Simulation summary

We ran MS-B86bl on copper nitride [Pm3̄m, No. 221] (+0.8% biaxial strain parallel to (110)) and found that its atomic volume is 13.8 Å^3/atom. Measurements on unstrained Cu3N (Pm-3m) find a volume of 13.87 Å³/atom (diffraction).

When Ti4MoWC4 [Pm] (-0.75% biaxial strain in the (001) plane) is calculated with HSE, the atomic volume is 11.3 Å^3/atom.